Simulation summary

Mg-Ni-Ag compound Mg₂NiAg [P4/mmm]; WC; mean density of states in a window of roughly ±0.2 eV centred on E_F 0.460 states/eV per atom; average Fermi velocity 6.372 10⁵ m/s
CoPdGe₄ (cobalt palladium germanide) [R3̄m], ε_biax = -3% in the (0001) plane, all other strains zero; r2SCAN+rVV10; calculated electronic band gap 0.0 eV
BaHfSiO₅ [C2/c]; GGA-PBEsol; mean separation ⟨d⟩ between hafnium and its 6 closest neighbors 2.089 Å
Zr3NiIn2 [P-3m1]; GGA-PBEsol; density 7.867 g/cc; mean NN distance 2.906 Å; unit-cell edge length a 4.775 Å; length of lattice vector c 6.007 Å; ⟨d_NN⟩ (Ni site, 14-fold coordination) 3.127 Å
SiSb2S4 [R-3m]; rev-vdW-DF2; G_Hill 26.94 GPa; E_VRH 65.64 GPa; stiffness matrix element C11 100.4 GPa; stiffness matrix element C12 24.50 GPa; stiffness matrix element C13 20.19 GPa
Co-Ag-Ru-Al compound Co₄AgRuAl₄ [P2/m]; GGA-PBEsol; B_0 163 GPa
Mg₆Ga₂N (magnesium gallium nitride) [Fm3̄m]; HSE; lowest q = 0 optical phonon frequency ν_opt (minus sign if imaginary) 86.67 cm^-1
Ge₂Se₃ [R3̄]; mBEEF; mean density of states in a window of roughly ±0.2 eV centred on E_F 0.355 states/eV per atom
molybdenum diboride [I4₁/amd]; MACE-MPA-0 (machine-learned potential); lowest q = 0 optical phonon frequency ν_opt (minus sign if imaginary) 88.65 cm^-1
Hf-Mo-Au compound Hf₂MoAu [P4/mmm]; PET-MAD-S 1.6 (machine-learned potential); G_Hill 56.15 GPa; E_VRH 148.5 GPa; stiffness matrix element C11 211.3 GPa; stiffness matrix element C12 125.3 GPa; stiffness matrix element C13 93.07 GPa; stiffness matrix element C33 208.7 GPa
Zr₄N₃O [Cmmm]; HSE03+SOC; average volume per atom 12 Å3/atom
B2 cobalt aluminide [Pm3̄m], under +2.4% shear between [110] and [001]; r²SCAN (remark: without LO-TO splitting); highest Γ-point phonon frequency 366 cm^-1
YNbN₂ (yttrium niobium nitride) [R3̄m]; r2SCAN+SOC; mean density of states in a window of roughly ±0.2 eV centred on E_F 0.364 states/eV per atom; average Fermi velocity 5.340 10⁵ m/s
La₃AsO₆ [R3̄]; r²SCAN; electron effective mass 1.73 mₑ
SrMgAu2Al2 [P-3m1]; GGA-PBEsol; lowest q = 0 optical phonon frequency ν_opt (minus sign if imaginary) 61.68 cm^-1
Mg₆SSe₅ [C2/m]; GGA-PBEsol; ⟨d_NN⟩ (Mg site, 6-fold coordination) 2.704 Å
monoclinic tungsten(VI) oxide [P2₁/c]; PET-MAD-S 1.6 (machine-learned potential); average volume per atom 13 Å3/atom [measured: volume = 13.24 Å³/atom (diffraction)]
NaScCu2Cl6 [R-3]; HSEsol+SOC; average volume per atom 23 Å3/atom
BaMg₂N₂ (barium magnesium nitride) [P3̄m1]; HISS+SOC; calculated electronic band gap 2.4 eV
MgZn₅S₃Se₃ [P3m1]; OFR2; direction-averaged hole mass m_h (harmonic mean) 0.382 mₑ
SnGeO₄ [I4̄m2], (001)-plane biaxial strain: -0.8%; GGA-PBEsol; strain energy 1.264 meV atom⁻¹; average in-plane stress (tensile positive) -1.936 GPa
Ta-Nb-Ir compound Ta₂NbIr [P4/mmm]; GGA-PBEsol; B_0 248 GPa
Rb3I2ClF6 [C2/m]; HSE (remark: doubtful: it includes the strain energy of another functional's geometry); mixing enthalpy with respect to R3̄m RbClF₂ and R3̄m RbIF₂ 3.084 meV atom⁻¹
Hf3Zr3AuSn [R3]; LDA (remark: doubtful: it includes the strain energy of another functional's geometry); mixing enthalpy with respect to Pm3̄ Zr₆AuSn and Pm3̄ Hf₆AuSn 3.433 meV atom⁻¹